Computed values

Fr2KAsH2F4 [I4/mmm] was studied in HSE06, where its cell volume per atom equals 20.6 Å³/atom.
RbAs [Cmcm] was studied in LDA, where its cell volume per atom equals 32.4 Å³/atom. Measurements on RbAs (P212121) find a volume of 34.27 Å³/atom (diffraction).
Within r2SCAN, KHfO3 [C2/m] is found to have a min. optical phonon freq. at Γ (imag. as negative) of 95.64 1/cm, a relative permittivity εr (electronic contribution, averaged over directions) of 3.502 and a direction-averaged n(0) of 1.871.
Within MACE-MPA-0 (machine-learned potential), SrLi2PtPb [I4mm] is found to have a min. optical phonon freq. at Γ (imag. as negative) of 56.16 1/cm.